compound & symmetry & system & theory & remark & result & experiment \\
\hline
Y₃AsTe₂ & P3̄m1 & point defect La_{Y} (next to 3 As and 3 Te), substituted fraction x = 1/12 & HSE & doubtful: it includes the strain energy of another functional's geometry & substitution energy -0.25 eV & - \\
SnCs₂Cl₆ & P3̄m1 & - & PET-MAD-S 1.6+D3(BJ) (machine-learned potential) & - & volume 30.3 Å³ per atom & SnCs2Cl6 (Fm-3m): volume = 30.78 Å³/atom (diffraction) \\
Bi₂Ca₃Sb & P6₃/mcm & - & r²SCAN+SOC & doubtful: it includes the strain energy of another functional's geometry & formation energy -0.97 eV per atom & - \\
Sc6Cu5Zn & Cmmm & (010) surface, 13.7 Å film & r²SCAN & - & work function 3.63 eV & - \\
Al₆RuSi₂(101̄0) surface & P6̄2m & 11.7 Å thin film & r²SCAN & - & surface energy 0.80 J/m² & - \\
URuB4 & Cmmm & - & HISS & - & density of states within about 0.4 eV of the Fermi level 0.223 states/eV per atom & - \\
ZnRh₃ & P6₃/mmc & - & HSE & - & density of states within about 0.4 eV of the Fermi level 0.595 states/eV per atom & - \\
RbCrSe2 & P-3m1 & (11-20) surface, 3.8 Å film & HSEsol & - & largest spin moment on one atom 3.261 μB & - \\
Li₂TeF₆(101̄1) surface & P3̄1m & 9.6 Å thin film & TASK & - & electron affinity 1.95 eV & - \\
Cu₂SrB₂O₆ & I4/mcm & point defect Sc_{Sr}, substituted fraction x = 1/4 & r²SCAN & not the ground state; doubtful: the result may have an error that comes from the set-up or the analysis & mean distance from the doped site to its 8 nearest neighbours 2.415 Å & - \\
chalcopyrite CdGeAs2 & I-42d & - & r²SCAN & - & bulk modulus 61 GPa & bulk modulus = 69.7 GPa \\
Ga₆Rh₄Sr & P6̄m2 & neutral point defect Rhᵢ, calculated in a cell of 33 atoms & r²SCAN & - & density of states within about 0.4 eV of the Fermi level 0.409 states/eV per atom & - \\